trigonal Ag8CuSn3 (space group P3m1), at 0.5 GPa by rVV10 → average volume per atom 20 A^3/atom
orthorhombic SrHfSe3 (space group Amm2) by PET-MAD-S 1.6 (machine-learned potential) → average volume per atom 28 A^3/atom
C16H22Br6F2N2Sn (space group P-1) by r2SCAN+rVV10 → average volume per atom 12 A^3/atom [observed: volume 12.91 Å³/atom (296 K, diffraction)]
Pt3Pd2In (space group Fddd) by DFT (PBEsol) → average volume per atom 15 A^3/atom